{"formula": "cubic potassium hexachlorotellurate", "case": "at 4 gigapascals", "expt.": "K2TeCl6 (Fm-3m) at ambient pressure: volume = 28.96 Å³/atom (diffraction)", "xc": "r²SCAN", "volume [Å3/atom]": 25}
{"formula": "ordered MoS1.5Te0.5", "sg": "P3m1", "case": "P3m1 atomic arrangement with 20% mixed pairs", "xc": "MACE-MPA-0+D3(BJ) (machine-learned potential)", "volume [Å3/atom]": 19}
{"formula": "In5P2As2Sb", "sg": "R3m", "xc": "PBE", "volume [Å3/atom]": 30}
{"formula": "CoNiAl2", "sg": "Pm", "xc": "PBEsol", "volume [Å3/atom]": 12}
{"formula": "CuAlTi2O6", "sg": "R3", "case": "biaxially strained by +2.4% in the (0001) plane", "xc": "r2SCAN+D3(BJ)", "volume [Å3/atom]": 10}
{"formula": "SnSi3O8", "sg": "P2/m", "case": "Pm order", "xc": "r²SCAN", "volume [Å3/atom]": 9}
{"formula": "Ta2AlC MAX phase", "xc": "PBEsol", "volume [Å3/atom]": 14}
{"formula": "CdZn2O3", "sg": "P3m1", "case": "biaxially strained by +1% in the (0001) plane", "xc": "MACE-MPA-0 (machine-learned potential)", "volume [Å3/atom]": 14}